Calculated properties

monoclinic manganese thiophosphate (MnPS$_{3}$) in #12, uniaxial [010] strain of +1.5% by DFT-LDA => largest spin moment on one atom 4.002 μB [experiment: unstrained MnPS3 (C2/m): ordered moment = 4.43 μB (for Mn, by neutron diffraction)]
Cs2MnTe2 in Ibam, -3% uniaxial strain along [010] by HSE06 hybrid DFT => largest spin moment on one atom 4.486 μB